DFT results

* Zn2CdS3 in P3m1, -1.6% biaxial strain in the (0001) plane: PBEsol strain along the (0001) plane normal 1.128 %
* Al2GaIn5N8 in Cm, -3.6% biaxial strain in the (001) plane: LDA calculated bandgap energy 0.56 eV
* GaInSeTe in Ima2, -3.6% biaxial strain in the (001) plane, other dimensions held: PBEsol E(ε) − E(0) 20.18 meV per atom, average in-plane stress (tensile positive) -3.647 GPa
* La2MgGeO6 in P4/mmm: r2SCAN (remark: doubtful) hole effective mass mh* harmonically averaged over directions 1.099 m_0
* zinc-blende GaSb, -0.75% biaxial strain in the (110) plane: PET-OMat-S+D3(BJ) (machine-learned potential) E(ε) − E(0) 1.120 meV per atom, average in-plane stress (tensile positive) -0.834 GPa
* NbP in I4_1md, -3% biaxial strain in the (100) plane: PBE (remark: without LO-TO splitting) highest optical phonon frequency at Γ 400 cm^-1; vs observed: unstrained NbP (non-centrosymmetric body-centred tetragonal (NbAs type), I41md): highest zone-centre phonon = 389.2 cm⁻¹ (single crystal, 300 K, polarized micro-Raman)
* Na2PO8F in P3: SevenNet-0 (machine-learned potential) (remark: doubtful) formation energy from the elements -0.83 eV per atom
* ScSbSeTe2 in R3m: r2SCAN+rVV10 (remark: doubtful: the gap is so narrow that the bands may be crossed or inverted) calculated minimum direct band gap 0.423 eV
* beta-quartz GeO2: r2SCAN+rVV10 calculated minimum direct band gap 4.097 eV; vs observed: GeO2 (rutile, P42/mnm): band gap = 4.6 eV
* zircon-type VCeO4: r2SCAN net magnetic moment μ 0.17 μB/atom
* MoZr3C4 in C2/m, +4.5% uniaxial strain along [001], other dimensions held: r2SCAN calculated bandgap energy 0.00 eV
* Pb3La5 in P6_3/mcm: r2SCAN mean atomic volume 35.5 Å^3/atom
* Ge3C2 in Imm2: rev-vdW-DF2 formation energy from the elements 0.69 eV per atom
* Al10MoNb in R-3: r2SCAN formation energy from the elements -0.27 eV per atom
* In2O3 in R-3: r2SCAN mean atomic volume 13.5 Å^3/atom; vs observed: In2O3 (R-3c): volume = 12.61 Å³/atom (diffraction)
* Cd2SbBr in R-3m: r2SCAN calculated bandgap energy 0.00 eV